Simulation summary

| Crystal | Space group | Case | Method | Remark | Result | observed |
|---|---|---|---|---|---|---|
| In8P6AsSb | Pm | - | HSE06 hybrid DFT | - | calculated largest energy gap near the Fermi level 0.485 eV; calculated highest occupied to lowest unoccupied eigenvalue gap 0.485 eV | - |
| Rb2Ba3Cu2Sb2S10 | No. 2 | Cl replacing S (ClS) (next to 1 Sb), 1 in 20 | r2SCAN meta-GGA | - | calculated largest energy gap near the Fermi level 1.165 eV; calculated highest occupied to lowest unoccupied eigenvalue gap 0.299 eV | - |
| La2Pd2O5 | No. 84 | - | Hartree-Fock | - | calculated largest energy gap near the Fermi level 12.28 eV; calculated highest occupied to lowest unoccupied eigenvalue gap 12.28 eV | - |
| Cs4CdZnPb2 | C2/m | - | HISS | - | calculated largest energy gap near the Fermi level 0.802 eV; calculated highest occupied to lowest unoccupied eigenvalue gap 0.802 eV | - |
| Ga3AlP2As2 | No. 115 | - | DFT-LDA | - | calculated largest energy gap near the Fermi level 1.021 eV; calculated highest occupied to lowest unoccupied eigenvalue gap 1.021 eV | - |
| Cs4FeO3 | No. 2 | Ga replacing Fe (GaFe), 1 in 4 | HSE06 hybrid DFT | - | calculated largest energy gap near the Fermi level 0.928 eV; calculated highest occupied to lowest unoccupied eigenvalue gap 0.928 eV; M_tot per cell 13 Bohr magnetons; max. atomic spin moment ms 3.417 Bohr magnetons | - |
| K2IrF6 | No. 164 | - | GW (G₀W₀@r²SCAN) | doubtful | calculated largest energy gap near the Fermi level 3.332 eV | - |
| BaNb2O6 | No. 55 | Ru replacing Nb (RuNb), 1 in 8 | vdW-DF2 | doubtful | calculated largest energy gap near the Fermi level 0.970 eV | undoped BaNb2O6 (C2221): band gap 3.77 eV (powder, diffuse reflectance) |
| Th3P4-type Th3As4 | - | - | HSE06 hybrid DFT | - | calculated largest energy gap near the Fermi level 0.612 eV; calculated highest occupied to lowest unoccupied eigenvalue gap 0.612 eV | band gap 0.43 eV (experimental value quoted from the Gmelin handbook) |
| Sr3Mn2O7 | No. 139 | neutral Mn vacancy (VMn), 48-atom cell | HSE06 hybrid DFT | not the ground state | calculated largest energy gap near the Fermi level 0.456 eV; calculated highest occupied to lowest unoccupied eigenvalue gap 0.295 eV; M_tot per cell 17 Bohr magnetons; max. atomic spin moment ms 2.671 Bohr magnetons | - |
| YSc2In3N6 | No. 47 | P replacing N (PN) (next to 2 In and 4 Sc), 1 in 12 | HSE06 hybrid DFT | - | calculated largest energy gap near the Fermi level 0.499 eV; calculated highest occupied to lowest unoccupied eigenvalue gap 0.499 eV | - |
| ZrSnSe4 | No. 11 | Bi replacing Sn (BiSn), 1 in 6 | r2SCAN meta-GGA | - | calculated largest energy gap near the Fermi level 0.712 eV; calculated highest occupied to lowest unoccupied eigenvalue gap 0.000 eV | - |
| Hg2Zn6Se5STe2 | No. 1 | close pair | HSE06 hybrid DFT | - | calculated largest energy gap near the Fermi level 1.109 eV; calculated highest occupied to lowest unoccupied eigenvalue gap 1.109 eV | - |
| MgCdZn2Te4 | No. 82 | - | HSE06 hybrid DFT | - | calculated largest energy gap near the Fermi level 2.247 eV; calculated highest occupied to lowest unoccupied eigenvalue gap 2.247 eV | - |
| Rb4Au2O | No. 2 | Sr replacing Rb (SrRb) (16-fold site), 1 in 20 | vdW-DF-cx | - | calculated largest energy gap near the Fermi level 0.526 eV; calculated highest occupied to lowest unoccupied eigenvalue gap 0.000 eV | - |
| InGaAl2N4 | No. 121 | - | DD-RSH-CAM | - | calculated largest energy gap near the Fermi level 3.720 eV; calculated highest occupied to lowest unoccupied eigenvalue gap 3.720 eV | - |
| N5S5Cl | C2/c | - | r²SCAN+D3(BJ) | - | calculated largest energy gap near the Fermi level 1.486 eV; calculated highest occupied to lowest unoccupied eigenvalue gap 1.486 eV | - |
| BaB2GeO6 | No. 148 | Ga replacing Ge (GaGe), 1 in 7 | HSE06 hybrid DFT | - | calculated largest energy gap near the Fermi level 5.567 eV; calculated highest occupied to lowest unoccupied eigenvalue gap 0.253 eV; M_tot per cell 1 Bohr magnetons; max. atomic spin moment ms 0.084 Bohr magnetons | - |
| Cu2CdSiS4 | Pmn21 | Sn substituting for S (site 2 of 3), 1 in 16 | HISS | doubtful | calculated largest energy gap near the Fermi level 0.929 eV | undoped Cu2CdSiS4 (Pmn21): band gap 2.52 eV (powder, UV/Vis/NIR diffuse reflectance) |
| SiO2 | Ibam | H substituting for O (site 1 of 2), 1 in 36 | HSE06 hybrid DFT | - | calculated largest energy gap near the Fermi level 3.696 eV; calculated highest occupied to lowest unoccupied eigenvalue gap 2.804 eV; M_tot per cell 1 Bohr magnetons; max. atomic spin moment ms 0.135 Bohr magnetons | undoped SiO2 (quartz, P3121): band gap 9.0 eV (approximate) |
| Ba3Y4O9 | No. 146 | La replacing Ba (LaBa) (site 3 of 3), 11.1% La | revM06 | - | calculated largest energy gap near the Fermi level 4.385 eV; calculated highest occupied to lowest unoccupied eigenvalue gap 1.717 eV; M_tot per cell 1 Bohr magnetons; max. atomic spin moment ms 0.051 Bohr magnetons | undoped Ba3Y4O9 (R3): band gap 5.59 eV (powder, diffuse reflectance) |
| Ba3Ti2PbO9 | No. 164 | neutral O vacancy (VO) (next to 2 Ti), 30-atom cell | DFT (PBEsol) | - | calculated largest energy gap near the Fermi level 2.111 eV; calculated highest occupied to lowest unoccupied eigenvalue gap 2.111 eV | - |
| Ba5Nb4O15 | P-3m1 | - | DD-r²SCANH | - | calculated largest energy gap near the Fermi level 4.769 eV; calculated highest occupied to lowest unoccupied eigenvalue gap 4.769 eV | band gap 3.85 eV (layered perovskite) |
| hexagonal GaTe | - | Lu replacing Te (LuTe), 6.25% Lu | HSE06+D3(BJ) | - | calculated largest energy gap near the Fermi level 0.292 eV; calculated highest occupied to lowest unoccupied eigenvalue gap 0.000 eV | GaTe (P63/mmc): smallest direct gap 1.45 eV (film, optical transmission) |
| M-YTaO4 | C2/c | Ir substituting for Ta, 1 in 4 | DD-r²SCANH | - | calculated largest energy gap near the Fermi level 2.528 eV; calculated highest occupied to lowest unoccupied eigenvalue gap 2.528 eV; M_tot per cell 2 Bohr magnetons; max. atomic spin moment ms 0.969 Bohr magnetons | undoped YTaO4 (C2/c): optical gap 5.0 eV (single crystal, absorption edge from Tauc plots of polarized transmittance) |
| trirutile-type MgTa2O6 | - | Se replacing O (SeO) (site 2 of 2), 1 in 24 | AK13 | - | calculated largest energy gap near the Fermi level 2.895 eV; calculated highest occupied to lowest unoccupied eigenvalue gap 2.895 eV | MgTa2O6 (P42/mnm): optical gap 4.28 eV (at an unstated temperature, from the absorption edge in transmission, on a single crystal) |
| In4GaAl2P7 | Imm2 | - | DD-r²SCANH | - | calculated largest energy gap near the Fermi level 2.139 eV; calculated highest occupied to lowest unoccupied eigenvalue gap 2.139 eV | - |
| tetradymite (Bi2Te2S) | R-3m | Gd substituting for Bi, 1 in 14 | r²SCAN+D3(BJ) | - | calculated largest energy gap near the Fermi level 0.830 eV; calculated highest occupied to lowest unoccupied eigenvalue gap 0.830 eV | undoped Bi2Te2S (R-3m): band gap 0.22 eV (polycrystal, from the Seebeck coefficient against temperature) |
| Mg3GaAlN4 | No. 9 | Co replacing Al (CoAl), 1 in 4 | Hartree-Fock | - | calculated largest energy gap near the Fermi level 10.50 eV; calculated highest occupied to lowest unoccupied eigenvalue gap 10.50 eV | - |
| KHfO3 | No. 12 | - | r²SCAN+D3(BJ) | - | calculated largest energy gap near the Fermi level 4.218 eV; calculated highest occupied to lowest unoccupied eigenvalue gap 4.218 eV | - |
| rhombohedral ScCuO2 | - | Pt replacing Cu (PtCu), 1 in 7 | DFT (PBEsol) | - | calculated largest energy gap near the Fermi level 1.783 eV; calculated highest occupied to lowest unoccupied eigenvalue gap 0.000 eV | undoped ScCuO2 (3-layer polytype, R-3m): optical gap 3.88 eV (powder, UV-vis absorption spectra) |
| Rb2ThCl2I4 | No. 12 | neutral I vacancy (VI), 36-atom cell | HSE06 hybrid DFT | - | calculated largest energy gap near the Fermi level 3.176 eV; calculated highest occupied to lowest unoccupied eigenvalue gap 0.974 eV; M_tot per cell 1 Bohr magnetons; max. atomic spin moment ms 0.326 Bohr magnetons | - |